Calculated properties

tetragonal ScAsO₄ [I-4]
functional: CHGNet 0.3.0 (machine-learned potential)
elastic constant C11: 15.61 GPa
elastic constant C12: 1.39 GPa
elastic constant C13: 10.27 GPa
elastic constant C33: 27.68 GPa
elastic constant C44: -6.57 GPa

Co2RuSi [Fm-3m], on the lattice of Co2FeSi
functional: MACE-MPA-0 (machine-learned potential)
elastic constant C11: 247.6 GPa
elastic constant C12: 391.5 GPa
elastic constant C44: 49.75 GPa

cubic ZrNbF₆ [Fm-3m]
functional: PET-OMat-S (machine-learned potential)
elastic constant C11: 190.7 GPa
elastic constant C12: 14.38 GPa
elastic constant C44: 0.27 GPa

cubic NiPt [Pm-3m]
functional: PBE
remark: doubtful: the cell is unstable against strain in DFT
elastic constant C11: 173.2 GPa
elastic constant C12: 240.2 GPa
elastic constant C44: 131.5 GPa

cubic PtCu₂ [Fm-3m]
functional: PBE
elastic constant C11: 118.3 GPa
elastic constant C12: 120.5 GPa
elastic constant C44: -13.05 GPa

rhombohedral AgYO₂ [R-3m]
functional: PBE
remark: doubtful: the cell is unstable against strain in DFT
elastic constant C11: 212.9 GPa
elastic constant C12: 89.77 GPa
elastic constant C13: 62.58 GPa
elastic constant C33: 107.1 GPa
elastic constant C44: -12.08 GPa

B2 TaRu
functional: MACE-MPA-0 (machine-learned potential)
remark: doubtful: the cell is unstable against strain in DFT
elastic constant C11: 131.6 GPa
elastic constant C12: 232.3 GPa
elastic constant C44: 42.65 GPa

Cu2O [Pn-3m]
functional: SevenNet-0+D3(BJ) (machine-learned potential)
elastic constant C11: 120.0 GPa
elastic constant C12: 119.8 GPa
elastic constant C44: -12.72 GPa
measured: C11 121 GPa, C12 100.3 GPa (pulse-echo), C44 12.14 GPa (293 K, ultrasonic pulse echo)

tetragonal MnFePtNi [P4mm]
functional: MACE-MPA-0 (machine-learned potential)
elastic constant C11: 152.2 GPa
elastic constant C12: 211.2 GPa
elastic constant C13: 157.9 GPa
elastic constant C33: 190.1 GPa
elastic constant C44: 95.93 GPa

trigonal SnO₂ [P3₂21]
functional: PBEsol
elastic constant C11: 13.47 GPa
elastic constant C12: 12.86 GPa
elastic constant C13: 7.51 GPa
elastic constant C33: 41.06 GPa
elastic constant C44: 1.42 GPa

antifluorite Mg2Ge [Fm-3m]
functional: PBE
elastic constant C11: 105.7 GPa
elastic constant C12: 19.75 GPa
elastic constant C44: -23.82 GPa
measured: C11 117.9 GPa (sound velocities), C12 23 GPa (sound velocities), C44 46.5 GPa

tetragonal CuGeO₂ [P4/nmm]
functional: rVV10
remark: doubtful: the cell is unstable against strain in DFT
elastic constant C11: 160.7 GPa
elastic constant C12: 130.7 GPa
elastic constant C13: 12.70 GPa
elastic constant C33: 35.12 GPa
elastic constant C44: -38.07 GPa

rhombohedral ZrSiC₂ [R3m]
functional: PBEsol
remark: doubtful: the cell is unstable against strain in DFT
elastic constant C11: 283.7 GPa
elastic constant C12: 93.91 GPa
elastic constant C13: 96.79 GPa
elastic constant C33: 362.8 GPa
elastic constant C44: -18.73 GPa

Bi-V
functional: SevenNet-0 (machine-learned potential)
elastic constant C11: 50.77 GPa
elastic constant C12: 52.46 GPa
elastic constant C44: 9.82 GPa

Ca6AgIn [P-6m2]
functional: PBEsol
elastic constant C11: 32.04 GPa
elastic constant C12: 26.67 GPa
elastic constant C13: 15.99 GPa
elastic constant C33: 48.31 GPa
elastic constant C44: -6.78 GPa

tetragonal Rb₅PF₂ [P4/mmm]
functional: PET-MAD-S 1.6+D3(BJ) (machine-learned potential)
elastic constant C11: 37.25 GPa
elastic constant C12: 7.65 GPa
elastic constant C13: 2.09 GPa
elastic constant C33: 23.32 GPa
elastic constant C44: -0.12 GPa

cuprite-type Ag₂O
functional: PET-MAD-S 1.6 (machine-learned potential)
elastic constant C11: 82.40 GPa
elastic constant C12: 79.68 GPa
elastic constant C44: -1.87 GPa

tetragonal CdO [P4₂/mnm]
functional: PET-OMat-S (machine-learned potential)
elastic constant C11: 76.14 GPa
elastic constant C12: 80.04 GPa
elastic constant C13: 82.45 GPa
elastic constant C33: 132.8 GPa
elastic constant C44: 14.48 GPa

cubic RuCu₂Al [Fm-3m]
functional: PET-OMat-S (machine-learned potential)
elastic constant C11: 159.1 GPa
elastic constant C12: 173.7 GPa
elastic constant C44: 106.2 GPa

fcc Ta
functional: PBE
remark: doubtful: the cell is unstable against strain in DFT
elastic constant C11: 106.4 GPa
elastic constant C12: 222.0 GPa
elastic constant C44: 59.60 GPa

hexagonal BeReN₂ [P6₃/mmc]
functional: MACE-MPA-0 (machine-learned potential)
elastic constant C11: -445.0 GPa
elastic constant C12: 1296 GPa
elastic constant C13: 197.7 GPa
elastic constant C33: 524.8 GPa
elastic constant C44: 19.60 GPa

trigonal Pb₂SbI [P3m1]
functional: PET-MAD-S 1.6 (machine-learned potential)
elastic constant C11: 31.60 GPa
elastic constant C12: 15.83 GPa
elastic constant C13: 15.66 GPa
elastic constant C33: 31.78 GPa
elastic constant C44: -4.38 GPa

CsCl-type SiCo [Pm-3m]
functional: PBEsol
remark: doubtful: the cell is unstable against strain in DFT
elastic constant C11: 196.8 GPa
elastic constant C12: 243.7 GPa
elastic constant C44: 80.13 GPa

cubic AgF [Fm-3m], on the lattice of NaF
functional: PET-OMAD-S (machine-learned potential)
elastic constant C11: 218.2 GPa
elastic constant C12: 121.0 GPa
elastic constant C44: -25.31 GPa

Cd3BeS2Se2 [P3m1]
functional: RPBE
remark: doubtful
elastic constant C11: 52.25 GPa
elastic constant C12: 46.80 GPa
elastic constant C13: 35.68 GPa
elastic constant C33: 105.7 GPa
elastic constant C44: 14.18 GPa

cubic Co₄TiAl₃ [Im-3m]
functional: EAM (force field)
elastic constant C11: 117.3 GPa
elastic constant C12: 121.4 GPa
elastic constant C44: 69.34 GPa

cubic Li₂AuAs [Fm-3m]
functional: LDA
remark: doubtful: the cell is unstable against strain in DFT
elastic constant C11: 48.64 GPa
elastic constant C12: 84.95 GPa
elastic constant C44: 50.57 GPa

tetragonal K₂ZnH₂Br₂ [P4/mmm]
functional: MACE-MPA-0+D3(BJ) (machine-learned potential)
elastic constant C11: 47.88 GPa
elastic constant C12: 30.61 GPa
elastic constant C13: 6.58 GPa
elastic constant C33: 32.61 GPa
elastic constant C44: -7.82 GPa

CsRbMg2Br6 [P-6m2]
functional: PET-MAD-S 1.6+D3(BJ) (machine-learned potential)
elastic constant C11: 34.25 GPa
elastic constant C12: 12.39 GPa
elastic constant C13: 3.64 GPa
elastic constant C33: 51.37 GPa
elastic constant C44: -1.78 GPa

Pb2CO2 [I-4m2]
functional: MACE-MPA-0+D3(BJ) (machine-learned potential)
elastic constant C11: 130.2 GPa
elastic constant C12: 69.71 GPa
elastic constant C13: 60.58 GPa
elastic constant C33: 117.0 GPa
elastic constant C44: -376.9 GPa

CsCl-type ScPt
functional: RPBE
elastic constant C11: 183.6 GPa

cubic Cu₂NiBi [Fm-3m]
functional: PBEsol
remark: doubtful: the cell is unstable against strain in DFT
elastic constant C11: 95.73 GPa
elastic constant C12: 128.4 GPa
elastic constant C44: 18.70 GPa